| Formula | Symmetry | System | measured | Functional | Remark | Result |
|---|---|---|---|---|---|---|
| Cd4HgTe5 | R3m | - | - | PET-MAD-S 1.6 (machine-learned potential) | without LO-TO splitting | highest phonon wavenumber at q = 0 (without LO–TO splitting) 157 cm⁻¹ |
| tetragonal SrSnO3 | I4/mcm | - | - | DFT-PBE | without LO-TO splitting | highest phonon wavenumber at q = 0 (without LO–TO splitting) 708 cm⁻¹ |
| K₄SnS₄ | P-43m | - | - | DFT-PBE | doubtful | directionally averaged hole effective mass (harmonic mean) 6.155 m0 |
| BiSbSeTe₂ | - | two-dimensional structure | - | r²SCAN+D3(BJ) | - | me* 0.11 m0 |
| MnS₂ | Pnnm | +1.5% uniaxial strain along [100] | unstrained MnS2 (Pa-3): volume = 18.76 Å³/atom (diffraction) | SevenNet-l3i5 (machine-learned potential) | - | atomic volume 14 Å³ per atom |
| VP₂O₇ | P2₁ | +1.2% biaxial strain in the (100) plane | - | DFT-PBE | - | maximum first-shell bond length around phosphorus 1.622 angstrom; out-of-plane strain ε⊥ for the (100) orientation -0.582 % |
| InGa₂PAs₂ | P3m1 | -1.2% uniaxial strain along [1-100] | - | GFN1-xTB (tight binding) | - | strain-induced change in total energy 0.795 meV atom⁻¹; applied uniaxial stress (σ > 0 for tension) -0.886 GPa |
| MgCdHF3 | Cmcm | +1.5% biaxial strain in the (001) plane | - | DFT-PBEsol | - | strain-induced change in total energy 1.674 meV atom⁻¹; avg. in-plane stress (+ = tension) 1.547 GPa |
| In₅GaAs₆ | P3m1 | - | - | DFT-PBE | - | formation enthalpy -0.2 eV/atom |
| LiPd | P-6m2 | - | - | WC | - | c13 37.22 GPa; c33 138.7 GPa; c44 22.25 GPa; Poisson's ratio (Voigt–Reuss–Hill average) 0.322; polycrystalline P-wave velocity 4.506 km s⁻¹; transverse elastic wave velocity in the polycrystal 2.309 km s⁻¹ |
| V₂RuCoGe₂ | Pmn2₁ | - | - | DFT (LDA) | doubtful: it includes the strain energy of another functional's geometry | formation enthalpy -0.3 eV/atom |
| Rb2SiF6 | Fm-3m | on the lattice of K2SiF6 | - | PBEsol+D3 | - | theoretical energy band gap 8.1 eV |
| RbCl | P6₃/mmc | - | RbCl (rocksalt, Fm-3m): bulk modulus = 15.6 GPa (293 K) | MACE-MPA-0+D3(BJ) (machine-learned potential) | - | bulk modulus 12 GPa |
| ordered Hf₀.₅Zr₀.₅S₂ | P-3m1 | -4.5% uniaxial strain along [1-100], other dimensions held | - | DFT-PBEsol | - | me* 0.40 m0 |
| CsLuFeO3 | Imm2 | - | - | DFT (LDA) | - | atomic volume 14 Å³ per atom |
| Sr₂ScNbO₆ | Pmm2 | - | - | DFT-PBE | - | me* 1.18 m0 |
| BaNi₂GeAs | C2/m | C2/m order with 56% unlike pairs | - | DFT-PBEsol | - | atomic volume 20 Å³ per atom |
| ScSbSe2Te | - | sheet | - | DFT-HSE06 | - | theoretical energy band gap 1.1 eV |
| ordered In₀.₂Ga₀.₈Sb | R3m | - | - | DFT-r2SCAN | doubtful: it includes the strain energy of another functional's geometry | formation enthalpy -0.2 eV/atom |
| Hg2STe | P-4m2 | -0.5% biaxial strain in the (001) plane | - | SCAN | - | theoretical energy band gap 0.0 eV |
| La₂RuAlO₆ | P4/mmm | - | - | DFT-PBE | - | magnetic moment per atom 0.1 Bohr magnetons per atom |
| Fe4GaS8 | F-43m | - | - | DFT-r2SCAN | not the ground state | magnetic moment per atom 0.5 Bohr magnetons per atom |
| In₂Fe₂CSe | P4mm | +0.8% biaxial strain in the (001) plane | - | PET-OMat-S (machine-learned potential) | - | atomic volume 19 Å³ per atom |
| MgNiAsCl | P-6m2 | - | - | DFT-PBEsol | - | DOS near EF (about ±0.2 eV) 1.016 states/eV per atom; average Fermi velocity 2.292 10⁵ m/s; spin polarization near the Fermi level -11.67 % |
| LaRh₃Ga₂ | P6/mmm | - | - | DFT-r2SCAN | doubtful: the k-mesh, or the interpolation on it, may be too coarse | DOS near EF (about ±0.2 eV) 0.569 states/eV per atom |
| TaMoN₂ | P3m1 | +1% uniaxial strain along [0001] | - | DFT-PBEsol | - | DOS near EF (about ±0.2 eV) 0.319 states/eV per atom; strain-induced change in total energy 2.085 meV atom⁻¹; applied uniaxial stress (σ > 0 for tension) 6.626 GPa |
| Zr₃O | P6₃22 | - | Zr3O (P6322): a = 5.617, c = 5.185 Å (powder, doped, neutron diffraction) | DFT-PBE | - | density 6.667 g/cm3; mean nearest-neighbour distance 2.277 angstrom; length of lattice vector a 5.652 angstrom; cell length c 5.216 angstrom; minimum Zr–neighbor distance d_min 2.277 angstrom |
| ScGaB2N4 | P-42m | +0.8% uniaxial strain along [110] | - | r²SCANh | - | theoretical energy band gap 3.4 eV |
| Ga₂NP | P3m1 | - | - | DFT-PBEsol | - | atomic volume 16 Å³ per atom |
| rhombohedral Al4C3 | R-3m | -3% biaxial strain in the (0001) plane | - | CHGNet 0.3.0 (machine-learned potential) | - | strain-induced change in total energy 20.65 meV atom⁻¹; avg. in-plane stress (+ = tension) -10.15 GPa |
| Pd₆GeSi₂ | P-62m | - | - | DFT-PBE | - | DOS near EF (about ±0.2 eV) 0.236 states/eV per atom |
| VWS₂Se₂ | - | two-dimensional structure | - | DFT-PBEsol | - | DOS near EF (about ±0.2 eV) 0.586 states/eV per atom |